Simulation summary

According to DFT-r2SCAN, HfZr3W3 (space group P6mm) has a net moment of 0.0 μB per atom. According to DFT-r2SCAN, In2WN4 (space group R-3) has a net moment of 0.0 μB per atom. According to DFT-r2SCAN, SrN (strontium mononitride) (space group C2/m) has a net moment of 0.0 μB per atom. According to r2SCAN+rVV10, Au2ZrOSe4 (space group P63/mmc) has a net moment of 0.0 μB per atom. According to DFT-r2SCAN, TaVMn2 (space group Fm-3m) has a net moment of 0.0 μB per atom. According to DFT-r2SCAN, Sc2Ir2B (space group P4/mbm) has a net moment of 0.0 μB per atom. At the r2SCAN+U level, LiNiRhO4 (space group Imma) shows a net moment of 0.0 μB per atom. At the DFT-r2SCAN level, La2MgGeO6 (space group Cc) shows a net moment of 0.0 μB per atom. According to DFT-r2SCAN, AgGeF3 (space group R3m) has a net moment of 0.0 μB per atom. At the DFT-r2SCAN level, InZr2TiN5 (space group Cm) shows a net moment of 0.0 μB per atom. At the DFT-r2SCAN level, Cr2TiNb10VO8 (space group P4/mmm) shows a net moment of 0.2 μB per atom. According to DFT-r2SCAN, D019 Fe3Sn (space group P6_3/mmc) has a net moment of 2.0 μB per atom. Measurements on Fe3Sn (P63/mmc) find a net moment of 1.7 μB/atom (at 2 K, by SQUID magnetometry, on a single crystal). At the DFT-r2SCAN level, Be2(BO3)(NO3) (space group P1) shows a net moment of 0.0 μB per atom. According to DFT-r2SCAN, Co6Si2B (space group P-62m) has a net moment of 0.0 μB per atom. According to DFT-r2SCAN, Co3NiAlSi3 (space group P1) has a net moment of 0.0 μB per atom. At the r2SCAN+rVV10 level, SnGe2Sb (space group C2/m) shows a net moment of 0.0 μB per atom. According to DFT-r2SCAN, RbCeHgO3 (space group Pmmn) (remark: the magnetic order is undecided) has a net moment of 0.0 μB per atom. According to r2SCAN+rVV10, Ti3Sb4 (space group I-43d) has a net moment of 0.0 μB per atom. At the DFT-r2SCAN level, Mn6Ni5Cu25 (space group P4/mmm) shows a net moment of 0.0 μB per atom. According to DFT-r2SCAN, ordered Rb0.5Na0.5NO3 (space group I-42d) has a net moment of 0.0 μB per atom. At the r2SCAN+rVV10 level, VSCl (space group Cc) shows a net moment of 0.7 μB per atom. According to DFT-r2SCAN, Mn4Pd (space group I4/m) has a net moment of 0.0 μB per atom. At the DFT-HSE06 level, LuAl3C3 (space group R-3) shows a net moment of 0.0 μB per atom. According to DFT-r2SCAN, Sc3AlO6 (space group R-3) has a net moment of 0.0 μB per atom. At the r2SCAN+rVV10 level, K4Cu2(O2)(OH)6·10H2O (space group P-1) shows a net moment of 0.0 μB per atom. According to DFT-r2SCAN, BaLa3O3 (space group P4/nmm) (remark: the magnetic order is undecided) has a net moment of 0.0 μB per atom. According to DFT-r2SCAN, BaPd5Bi3 (space group Cmcm) has a net moment of 0.0 μB per atom. According to r2SCAN+U, Li12FeCr3Ti4O20 (space group Pm) (remark: the magnetic order is undecided) has a net moment of 0.1 μB per atom. According to DFT-r2SCAN, Be4SiP4 (space group P-43m) has a net moment of 0.0 μB per atom. At the DFT-r2SCAN level, Ti2Ga2N (space group P-3m1) shows a net moment of 0.0 μB per atom. At the r2SCAN+rVV10 level, IrZn2Sb (space group P63cm) shows a net moment of 0.0 μB per atom. According to r2SCAN+rVV10, RhVS3 (space group R-3) has a net moment of 0.0 μB per atom.